Calculated properties

Task: estimate the r²SCAN result for tetragonal zinc indate [No. 91].
Answer: atomic volume 12.6 Å^3/atom

Task: estimate the r2SCAN+rVV10 result for hexagonal K₂HfO₃ [No. 193].
Answer: shear modulus of elasticity 46 GPa and Young's modulus 119 GPa

Task: estimate the r²SCAN result for a F interstitial in cubic Zr₃Ni₆Al₂ [No. 229].
Answer: binding energy of a single interstitial F atom 4.55 eV, V(host + one F atom) − V(host) 2.1 Å^3 and change in total magnetic moment of the cell on adding one F atom 0.00 μB

Q: What does r²SCAN give for a monoclinic Ag₂Ga₂Se₃S(101) slab [No. 5]?
A: The surface energy γ is 0.40 J/m^2.

Task: estimate the the RPA on formation and cohesion (on r2SCAN's orbitals) result for orthorhombic Ti₃SiN [No. 63] (remark: from hcp Ti).
Answer: formation energy E_f at the RPA level -1.17 eV atom⁻¹

Task: estimate the r2SCAN+rVV10 result for monoclinic Cd(C₄H₃O₂N₂)Cl·H₂O [No. 14].
Answer: atomic volume 11.0 Å^3/atom
In experiments on Cd(C4H3O2N2)Cl·H2O (P21/c), the volume is 11.52 Å³/atom (293 K, diffraction).

Q: What does the study of adsorption in HSE06 (starting from r2SCAN's structures) give for a Heusler Ru₂NbGa(110) slab?
A: The HSE06 adsorption energy of CO is -2.33 eV.

Q: What does r2SCAN+rVV10 give for tetragonal LaRuSb₂ [No. 129]?
A: The atomic volume is 25.0 Å^3/atom.

Task: estimate the HSE06, as a correction to r2SCAN+rVV10 result for the (010) surface of MgCd2Te3 [Cc].
Answer: ionisation energy calculated with HSE06 5.99 eV and hybrid-functional (HSE06) electron affinity at the most stable facet 3.86 eV

Q: What does r2SCAN+rVV10 give for the (110) surface of orthorhombic ZnSnN2 [Pna21]?
A: The surface energy γ is 1.78 J/m^2.

Task: estimate the r2SCAN+rVV10 result for a neutral Zn vacancy defect in tetragonal ordered Mg₀.₅Zn₀.₅Te [No. 115].
Answer: vacancy-induced change in total magnetic moment 1.83 μB

Task: estimate the r²SCAN result for a monoclinic Cr₃Ni₇(010) slab [No. 12].
Answer: surface energy γ 2.46 J/m^2

Q: What does r²SCAN give for a Cl interstitial in cubic CoGaSn [No. 216] (remark: with the framework broken)?
A: The binding energy of a single interstitial Cl atom is -2.22 eV.

Task: estimate the r²SCAN result for a hexagonal Ru₃Os(202̄1) slab [No. 194].
Answer: work function Φ 5.03 eV

Task: estimate the r²SCAN result for a stannite-type Cu₂HgGeTe₄(001) slab.
Answer: surface energy γ 0.33 J/m^2

Task: estimate the r2SCAN+rVV10 result for the (21-30) surface of wurtzite InP [P63mc].
Answer: surface energy γ 0.77 J/m^2
In experiments on InP (F-43m), the surface energy is 0.86 J/m² (single crystal, (110) face, indentation bend fracture).

Task: estimate the r2SCAN+U result for NaSr7Cu8O16 [I4/mmm].
Answer: crystal density 5.58 g cm⁻³, signed distance to the hull of all other phases (positive above) 39 meV/atom and DOS(E_F) 0.16 per eV per atom

Task: estimate the r²SCAN result for orthorhombic MoZn₅ [No. 65].
Answer: mean energy for a set of vacant lattice sites 0.87 eV

Task: estimate the r2SCAN+U result for triclinic Rb₇KNa₄Ce₄F₂₄ [No. 1].
Answer: atomic volume 18.3 Å^3/atom

Q: What does r2SCAN+rVV10 give for a rhombohedral MgAlON(112̄0) slab [No. 160]?
A: The surface energy γ is 2.09 J/m^2.

Q: What does r2SCAN+rVV10 give for tetragonal Sc₅Co₄Ag [No. 123]?
A: The crystal density is 5.82 g cm⁻³, the signed distance to the hull of all other phases (positive above) is 2 meV/atom, the atomization energy per atom is 4.72 eV atom⁻¹ and the DOS(E_F) is 0.36 per eV per atom.

Q: What does r²SCAN give for an orthorhombic TiNiSi(112) slab (NSP calculation)?
A: The work function Φ is 4.49 eV.

Q: What does r²SCAN give for monoclinic Zn₁₆Si₇CO₄₀ [No. 8]?
A: The total magnetic moment per atom is 0.00 Bohr magnetons per atom.

Q: What does r2SCAN+rVV10 give for OsAl31Sb8As24 [Cm]?
A: The enthalpy of formation is -0.43 eV atom⁻¹.

Q: What does r²SCAN give for tetragonal FePt₃Be₂ [No. 123]?
A: The site magnetic moment (max.) is 3.33 μB, the magnetization is 0.58 T, the abs(P(E_F)) is 28 % and the energy gain of the FM state over the most stable alternative spin configuration is 4 meV per magnetic atom.

Task: estimate the r²SCAN result for monoclinic Ta₃₆Al₁₂SiC₁₁ [No. 10] (NSP calculation).
Answer: atomic volume 15.0 Å^3/atom

Task: estimate the GGA-PBEsol result for Re2Al [I4/mmm].
Answer: atomic volume 14.1 Å^3/atom

Task: estimate the the study of adsorption in HSE06 (starting from r2SCAN+rVV10's structures) result for a tetragonal Ag₂HgSnTe₄(102) slab [No. 121] (slab: large).
Answer: HSE06 adsorption energy of CO -0.10 eV

Task: estimate the r²SCAN result for the (130) surface of Rb2ZnSnS4 [I-4].
Answer: surface energy γ 0.39 J/m^2

Task: estimate the r2SCAN+U result for triclinic Mg₂Fe₂Ti₂VO₄(PO₄)₅ [No. 1].
Answer: total magnetic moment per atom 0.00 Bohr magnetons per atom

Q: What does r²SCAN give for a tetragonal ScZrAu₄(111) slab [No. 123]?
A: The surface energy γ is 1.41 J/m^2.

Q: What does r2SCAN+U give for BaMn2Si2O7 [C2/c]?
A: The shear modulus of elasticity is 33 GPa and the Young's modulus is 85 GPa.